crystal	space group	case	theory	result	expt.
YScAu2Ge2	P3m1	(11-20) surface, 8.7 Å film	hybrid DFT (HSE06)	computed smallest direct gap 0.397 eV	-
In2S2Se	R-3m	-	HSE06+D3	computed smallest direct gap 1.481 eV; hole mass (harmonic mean over directions) 0.858 m_e	-
CdZnSeTe	Cc	(010) surface, 4.3 Å film	hybrid DFT (HSE06)	computed smallest direct gap 3.019 eV	-
trigonal calcium cadmium iodide (Ca2CdI6)	#162	-	TASK	computed smallest direct gap 3.938 eV	-
orthorhombic zinc phosphide (ZnP2)	#33	-	HISS	computed smallest direct gap 2.888 eV	ZnP2 (P43212): smallest direct gap = 2.46 eV (at an unstated temperature)
hexagonal scandium indium sulfide (ScInS2)	#194	-	HSEsol	computed smallest direct gap 2.186 eV; hole mass (harmonic mean over directions) 0.286 m_e	-
cubic CsBH4 (001)	#216	10.8 Å slab	HISS	computed smallest direct gap 7.229 eV	-
CsGaBiH	P3m1	(11-20) surface, 6.8 Å film	HISS	computed smallest direct gap 1.822 eV	-
Ga2AlN2P	Imm2	(100) surface, 6.8 Å film	DFT (PBEsol)	computed smallest direct gap 1.930 eV	-
β-AgGaO2 (100)	-	13.6 Å slab	DFT (r2SCAN)	computed smallest direct gap 0.654 eV	bulk AgGaO2 (β, cristobalite structure, Pna21): band gap = 2.18 eV
monoclinic copper zirconium sulfide (Cu2ZrS3)	#12	(110) surface, 10.9 Å slab	mBEEF	computed smallest direct gap 1.086 eV	-
tetragonal Pb2SeTe (100)	#141	9.4 Å slab	DFT (PBEsol)	computed smallest direct gap 0.534 eV	bulk PbSe0.5Te0.5 (alloy, Fm-3m): band gap = 0.3 eV (300 K, optical gap)